First-principles data

1. SrGa2As2 (P2/m): HSE06 calculated smallest direct band-gap energy Eg,dir 0.83 eV, calculated band gap with SOC 0.82 eV, density 5.11 g/cc, decomposition energy (negative if stable) -19 meV/atom; vs expt.: density 5.175 g/cm³ (monoclinic, 200 K, X-ray density)
2. fcc yttrium (100): r²SCAN+rVV10 γ_surf 1.1 J m⁻²
3. tetragonal Pr-Zn compound Pr2Zn (I4/mmm): r²SCAN density 6.58 g/cc, decomposition energy (negative if stable) -4 meV/atom, DOS(EF) 0.65 per eV per atom
4. orthorhombic europium palladium germanide (Eu2PdGe) (Amm2): r²SCAN+rVV10 maximum magnetic moment on an individual atom 6.80 Bohr magnetons, net magnetization 1.62 T, magnitude of the spin polarisation of the Fermi-level density of states 62 %, energetic preference for ferromagnetism over the lowest-lying alternative ordering 16 meV per magnetic atom
5. monoclinic cadmium tetraphosphide (P21/c): r²SCAN+rVV10 volume 20 A^3/atom; vs expt.: volume 20.67 Å³/atom (diffraction)
6. tetragonal indium aluminum antimonide (InAl4Sb5) (I-4): r²SCAN volume 30 A^3/atom
7. ScMg2Ag (F-43m), (310) surface: r²SCAN (remark: perhaps lowered by a distortion) γ_surf 1.1 J m⁻²
8. monoclinic Bi6O8S (C2/m): HSE06 volume 20 A^3/atom
9. rhombohedral Fe-Ga compound Fe7Ga3 (R-3m): r²SCAN E_form -0.1 eV atom⁻¹
10. Mg3Rh3Ga (I4mm): r²SCAN density 7.02 g/cc, decomposition energy (negative if stable) 27 meV/atom, cohesive energy of the solid 4.04 eV atom⁻¹, DOS(EF) 0.26 per eV per atom
11. L21 Co2VGa (110): r²SCAN vacuum work function 4.8 eV
12. orthorhombic Ag2SnSeS2 (Cmc21): r²SCAN+rVV10 volume 25 A^3/atom
13. orthorhombic lanthanum nickel oxide (La2NiO4) (Cmce), Cu interstitial defect (Cu_i): r²SCAN+U (remark: with the framework broken) binding energy Eb of one inserted Cu atom -3.70 eV
14. tetragonal cobalt nickel silicide (CoNiSi4) (P4/mmm), F interstitial defect (F_i): r²SCAN volume change on inserting one F atom 14.6 Å³, change in total magnetization of the cell upon insertion of one F atom 0.00 Bohr magnetons
15. tetragonal Hf3GeO8 (I-42m), neutral O vacancy (VO), O-rich: HSE06 defect formation energy 4.2 eV
16. In2SnS (I-42d), interstitial H: the study of a defect (r²SCAN+rVV10, against HSE06's band edges) E_f(defect) at EF = (EV + EC)/2 for the most favorable chemical potentials 1.05 eV
17. Sc3Pd4 (R-3): r²SCAN bulk elastic modulus 121 GPa
18. orthorhombic platinum tin antimonide (Pt3Sn2Sb4) (Pbca): r²SCAN E_form -0.5 eV atom⁻¹
19. tetragonal hafnium niobium nitride (HfNbN2) (P4/mmm): r²SCAN+rVV10 magnetic moment per atom 0.0 Bohr magnetons per atom
20. rhombohedral zinc nickel iron oxide (Zn7Ni8FeO16) (R-3m): r²SCAN+U volume 9 A^3/atom
21. hexagonal aluminum zirconium nitride (AlZr4N3) (P63/mmc), (10-10) surface plane: r²SCAN (remark: on (10−10), next to Zr) activation barrier Ea for H2(ads) dissociation calculated with the r2SCAN functional 0.11 eV, H2 dissociation TS energy (r2SCAN) -0.13 eV
22. monoclinic SrZn15Si16As16P16 (C2): r²SCANh calculated energy gap 1.9 eV
23. CaV3O8 (C2/m): r²SCAN E_f(V_O) at the surface 1.79 eV
24. M-yttrium tantalate (010): r²SCAN ionization potential 7.9 eV